Calculated properties

At the GGA-PBE level, FeNiC$_{2}$O$_{6}$ [R$\bar{3}$] (remark: not the ground state) shows a magnetic moment per atom of 0.21 μ_B/atom.

At the SevenNet-l3i5 (machine-learned potential) level, LiNiO$_{6}$Cl [P312] shows an atomic volume of 10.4 Å^3/atom.

According to r²SCAN0, Na$_{3}$VO$_{4}$ [I$\bar{4}$2m] (+2.4% biaxial strain parallel to (001)) has a calculated min. direct gap of 6.650 eV.

At the PBE+U level, Mn$_{2}$SnO$_{5}$ [Cmcm] shows a maximum site-projected spin moment of 3.860 μ_B.

According to GGA-PBE, rock-salt ZnS [Fm$\bar{3}$m] has an energy per atom referenced to form 1 in space group P63mc of 314.8 meV per atom.

According to GGA-PBEsol, HfO2 [Pbcn] (remark: doubtful: two programs disagree under PBEsol) has a hole effective mass (harmonic mean over directions) of 1.963 m₀ and a frequency of the highest optical mode at Γ in the computed cell of 773.2 cm-1.

At the SevenNet-0 (machine-learned potential) level, wurtzite GaN [P6$_{3}$mc] (pressurized to 10 GPa) shows an atomic volume of 11.2 Å^3/atom. In experiments on GaN (P63mc) at ambient pressure, the volume is 11.52 Å³/atom (diffraction).

According to GGA-PBE, Cu2MnGaSe4 [I-4] (+1.6% biaxial strain in the (001) plane) has a magnetic moment per atom of 0.50 μ_B/atom.

At the r2SCAN meta-GGA level, InGa4N5 [R3m] shows a hole effective mass (harmonic mean over directions) of 0.439 m₀.

At the GGA-PBE level, a sheet of PbSnCl4 (on the lattice of PbSnBr4) shows an ionization energy of 6.83 eV.

According to DFT-LDA, HfTi$_{2}$ [C2/m] (+2.4% strain along the [001] axis, no transverse cell relaxation) has a near-Fermi-level density of states (DOS, window half-width ≈ 0.2 eV) of 1.181 states/eV per atom.

According to MACE-MPA-0 (machine-learned potential), Hf4Sn3Ge [P-43m] has a lowest optical-branch frequency at the BZ center (negative for an imaginary mode) of -39.15 cm-1.

According to r2SCAN meta-GGA, InMnO$_{2}$ [Pna2$_{1}$] has a maximum site-projected spin moment of 4.440 μ_B.

At the GGA-PBE level, HfV$_{3}$N$_{4}$ [Cmmm] (remark: doubtful: it includes the strain energy of another functional's geometry) shows a formation energy of -1.33 eV/atom.

According to GLLB-SC, zinc-blende InP [F$\bar{4}$3m] has an electron effective mass of 0.08 m₀. When it is measured, the electron mass is 0.079 m_e (band edge).

At the r²SCAN+D3(BJ) level, Mo$_{2}$SSe$_{2}$Te [Cm] (under uniaxial strain of +1.2% in the [001] direction) shows a hole effective mass (harmonic mean over directions) of 1.005 m₀, a strain energy of 1.472 meV per atom and a tension-positive uniaxial stress of 1.971 GPa.